nickel monosilicide (NiSi) (#59) | HISS | density of states within about 0.4 eV of the Fermi level 0.187 states/eV per atom
Ruddlesden-Popper Ba2O4Zr (#139), substitutional Ti impurity at the Ba site, 1/10 substitution | GGA-PBEsol (remark: doubtful: the moment doesn't fit the electron count, so bands are partly filled on this k-mesh) | net spin moment of the cell 1.778 μB | largest spin moment on one atom 0.650 μB
As4BeSn2Zn (#82), substitutional Bi impurity at the Sn site (site 1 of 2), 1/10 substitution | HSE (remark: doubtful: a hybrid seldom loses a moment, so this one has probably kept a false state from its start) | computed widest gap near the Fermi level 0.739 eV | computed gap between filled and empty levels 0.000 eV | net spin moment of the cell 0.000 μB | largest spin moment on one atom 0.000 μB
alpha-magnesium sesquicarbide, substitutional Mn impurity at the Mg site, 1/16 substitution | DFT-LDA | net spin moment of the cell 5.001 μB | largest spin moment on one atom 3.969 μB
C2GeSi3 (100) (#31), 6.2 Å slab | HSE (remark: doubtful: this k-mesh is coarse for a metal) | ionization energy 5.17 eV
MnO (P-62m) | PET-OMat-S (machine-learned potential) | volume 12.6 Å³/atom; vs expt.: MnO (Fm-3m): volume = 10.96 Å³/atom (diffraction)
nickel (Ni), substitutional vanadium impurity, 1/27 substitution | r²SCAN (remark: doubtful: it includes the strain energy of another functional's geometry) | substitution energy -0.61 eV
Pt6Ga8Ge (R-3), (10-11) surface, 11.8 Å film | r²SCAN | computed band gap 0.00 eV
CaInPt2 (#194) | r²SCAN | computed band gap 0.00 eV
Cu2SiS3 (Cmc21), Pd substituting for Cu, 1 in 12 | HSE | lattice constant a 6.451 Å | lattice constant b 11.02 Å | lattice constant c 6.077 Å | mean distance from the doped site to its 4 nearest neighbours 2.496 Å | change in volume per atom 0.744 %
LuH2O2Cl (P21/m), (010) surface, 6.9 Å film | optB88-vdW | computed smallest direct gap 4.558 eV
CaMgSb2 (100) (#59), 8.7 Å slab | r²SCAN | surface energy 0.67 J/m2
IrRu5 (#189) | r²SCAN | lattice constant a 4.693 Å | lattice constant c 4.278 Å
NiCu5 (P-3m1) | HSE | net moment 0.16 μB/atom
Ag2CuIn4 (C2/m), (001) surface, 5.4 Å film | GGA-PBEsol | density of states within about 0.2 eV of the Fermi level 0.538 states/eV per atom
Ir2Mo, film, in (001) orientation,, ~11 Å slab cut parallel to {0001} of the hexagonal parent structure, with Rh occupying the outermost Ir sites | GGA-PBEsol | work function 4.90 eV